{"formula": "zinc blende LiBr", "lab value": "LiBr (Fm-3m): longitudinal speed of sound = 3.62 km/s (at 298 K), Debye temperature = 340 K; LiBr (rock salt, Fm-3m): Poisson's ratio = 0.253 (295 K, Hill average of single-crystal elastic constants, ultrasonic pulse), transverse speed of sound = 2.059 km/s (300 K, Hill average of single-crystal elastic constants, ultrasonic pulse)", "xc": "PBE+D3", "Poisson's ratio from the Hill-averaged bulk and shear moduli": 0.371, "polycrystalline longitudinal sound velocity [km/s]": 3.286, "speed of sound (shear waves, polycrystal) [km/s]": 1.488, "Debye temperature from elastic constants [K]": 172.4}
{"formula": "GaP", "sg": "F-43m", "case": "on the lattice of GaAs", "lab value": "unstrained GaP (F-43m): Poisson's ratio = 0.31 (single crystal), longitudinal speed of sound = 6.3 km/s, transverse speed of sound = 3.75 km/s; unstrained GaP (zincblende, F-43m): Debye temperature = 445 K", "xc": "DFT-PBEsol", "Poisson's ratio from the Hill-averaged bulk and shear moduli": 0.133, "polycrystalline longitudinal sound velocity [km/s]": 5.404, "speed of sound (shear waves, polycrystal) [km/s]": 3.518, "Debye temperature from elastic constants [K]": 405.7}